[PBEsol] Si8Ge3C3Sn2 in Pm, #6, at 1.5 GPa: mean atomic volume = 17.5 A^3/atom
[r2SCAN] Sc2Cu6Ge in C2/m: mean atomic volume = 14.3 A^3/atom
[PBEsol+D3(BJ)] SiH4 in C2/c, #15, at 8 GPa: mean atomic volume = 7.1 A^3/atom
[r2SCAN] Ag2CoAl3 in P4/mmm, #123: mean atomic volume = 14.5 A^3/atom
[PBEsol] Zn6S5Te in C2, #5: mean atomic volume = 20.5 A^3/atom
[r2SCAN] Ir5Al in P4/mmm: mean atomic volume = 14.6 A^3/atom
[LDA] C42H24N16Se2 in P-1, #2: mean atomic volume = 10.2 A^3/atom
[PBEsol] VCoSi in R-3m, #166: mean atomic volume = 13.2 A^3/atom; vs experimental value: VCoSi (Pnma): volume = 12.23 Å³/atom (293 K, diffraction)
[PBEsol] In3AlSb4 in P2/m, #10: mean atomic volume = 26.5 A^3/atom
[MACE-MPA-0 (machine-learned potential)] Ti4Ru3Al in Pmmm, #47: mean atomic volume = 14.8 A^3/atom
[PET-MAD-S 1.6 (machine-learned potential)] Al3B4N6As in R3m, #160, -0.8% biaxial strain in the (0001) plane: mean atomic volume = 8.8 A^3/atom
[rVV10] C4H9Cl2F3O3PTeSb in P2_1/c, #14: mean atomic volume = 13.1 A^3/atom